Relaxed structures from a DFT study of F on Se's site in GeSe (Pnma)

They can include metastable forms and reference structures, such as a clean host or a free molecule. Learned potentials proposed many of the starting structures, and made any amorphous part.

A periodic cell (FGe24Se23, atomic moments summing to 0.5 μB), relaxed in r2SCAN+rVV10 with forces of up to 0.14 eV/Å left:
48
Lattice="0 -3.7969 -9.0978 0 -11.3908 0 -10.9665 0 -4.5489" pbc="T T T"
Ge -9.592 -10.531 -13.037
Se -9.528 -4.774 -11.58
Se -9.344 -8.504 -11.477
Se -9.127 -12.388 -11.377
Ge -6.862 -8.292 -10.928
Ge -6.518 -12.153 -10.721
Ge -7.486 -4.207 -10.266
Ge -1.31 -8.52 -9.619
Ge -1.371 -4.74 -9.627
F -6.666 -13.217 -9.214
Se -7.069 -10.181 -9.219
Se -7.246 -6.478 -9.17
Se -3.848 -4.76 -9.065
Se -3.732 -12.334 -9.046
Se -3.782 -8.565 -9.021
Ge -9.504 -10.492 -8.706
Ge -9.533 -3.109 -8.662
Ge -9.688 -6.726 -8.51
Ge -4.107 -10.475 -7.352
Ge -4.158 -6.663 -7.36
Ge -4.185 -2.854 -7.398
Se -9.109 -12.471 -7.14
Se -9.292 -8.623 -6.9
Se -9.391 -4.777 -6.823
Se -1.696 -2.821 -6.778
Se -1.636 -10.449 -6.71
Se -1.688 -6.641 -6.738
Ge -6.697 -12.337 -6.309
Ge -6.804 -8.503 -6.29
Ge -6.879 -4.695 -6.272
Ge -1.263 -4.699 -5.124
Ge -1.325 -12.363 -5.05
Ge -1.34 -8.534 -5.038
Se -7.131 -10.448 -4.635
Se -7.119 -6.603 -4.591
Se -7.167 -2.798 -4.588
Se -3.796 -12.355 -4.464
Se -3.81 -8.569 -4.47
Se -3.76 -4.74 -4.488
Ge -9.661 -2.898 -4.164
Ge -9.602 -10.388 -4.069
Ge -4.16 -10.467 -2.772
Ge -4.132 -6.648 -2.833
Ge -4.157 -2.873 -2.792
Se -1.663 -10.444 -2.206
Se -1.659 -6.622 -2.208
Se -1.678 -2.842 -2.197
Ge -1.265 -8.535 -0.537

A periodic cell (FGe48Se47, atomic moments summing to 0.5 μB), relaxed in r2SCAN+rVV10:
96
Lattice="-10.9665 0 9.0978 10.9665 0 9.0978 0 11.3908 9.0978" pbc="T T T"
Se -1.672 0.948 2.285
Ge -1.361 2.818 4.013
Ge 1.483 0.702 4.964
Ge 1.399 4.688 5.012
Ge -4.143 0.933 6.301
Se 1.719 2.689 6.584
Se 1.608 6.607 6.767
Se -1.647 0.941 6.883
Se -1.621 4.723 6.854
Ge 4.185 2.811 7.322
Ge -1.374 6.643 8.54
Ge -1.379 2.832 8.578
Se 3.846 4.722 9.017
Se -7.127 0.917 9.091
Se 3.84 0.941 9.057
Se 7.072 2.848 9.136
Se -3.88 6.641 9.121
Se -3.884 2.84 9.151
Ge 1.351 8.458 9.494
Ge 1.335 0.951 9.621
Ge 1.344 4.704 9.581
Ge -9.63 0.993 9.663
Ge 6.787 0.94 10.829
Ge -4.132 4.749 10.837
Ge -4.157 8.539 10.829
Ge -4.153 0.948 10.87
Ge 6.83 4.733 10.855
Se 1.413 10.351 11.212
Se 1.603 2.847 11.324
Se 1.574 6.616 11.264
Se -1.636 0.947 11.415
Se -1.623 4.748 11.39
Se -1.651 8.533 11.4
Se -9.22 2.773 11.477
Ge 4.107 2.867 11.899
Ge -6.846 6.721 11.893
Ge 4.063 6.685 11.859
Ge -6.609 2.912 12.082
Ge 3.538 10.815 12.461
Ge -1.316 2.857 13.093
Ge -1.369 6.644 13.104
Ge -1.338 10.455 13.074
Se 3.847 0.967 13.603
F -6.764 1.828 13.581
Se 3.84 4.779 13.582
Se -7.065 4.882 13.624
Se -7.124 8.587 13.609
Se 3.748 8.55 13.611
Se 7.1 2.83 13.69
Se -3.807 2.872 13.703
Se -3.868 6.647 13.69
Se 7.075 6.634 13.685
Se -3.847 10.434 13.692
Ge 1.345 0.948 14.182
Ge 1.347 4.72 14.191
Ge 1.264 8.447 14.268
Ge -4.137 0.971 15.383
Ge 6.838 4.729 15.392
Ge -4.117 4.758 15.408
Ge -4.137 8.541 15.392
Ge 6.803 8.543 15.377
Se 1.617 2.836 15.89
Se 9.313 8.545 15.932
Se 1.551 10.401 15.926
Se -1.641 0.949 15.963
Se -1.622 4.755 15.988
Se 1.592 6.577 15.958
Se -1.638 8.54 15.987
Ge -6.85 6.65 16.444
Ge 4.077 10.444 16.443
Ge 4.124 2.823 16.494
Ge 4.106 6.613 16.465
Ge -6.864 10.448 16.461
Ge -1.379 2.842 17.682
Ge -1.368 6.648 17.697
Ge -1.39 10.445 17.693
Ge 9.57 10.434 17.656
Se 3.854 8.552 18.137
Se 3.865 4.728 18.194
Se -7.112 8.545 18.168
Se 7.063 10.441 18.212
Se -3.876 6.636 18.257
Se -3.89 10.429 18.263
Ge 1.343 8.537 18.724
Ge 1.378 4.663 18.844
Ge -4.147 8.525 19.971
Se 1.613 6.652 20.446
Se 1.59 10.446 20.421
Se -1.625 4.726 20.522
Se -1.65 8.537 20.535
Ge 4.098 10.47 20.992
Ge -1.383 6.634 22.233
Ge -1.425 10.446 22.237
Se -3.944 10.457 22.771
Ge 1.336 8.531 23.287
Se 1.596 10.442 24.99
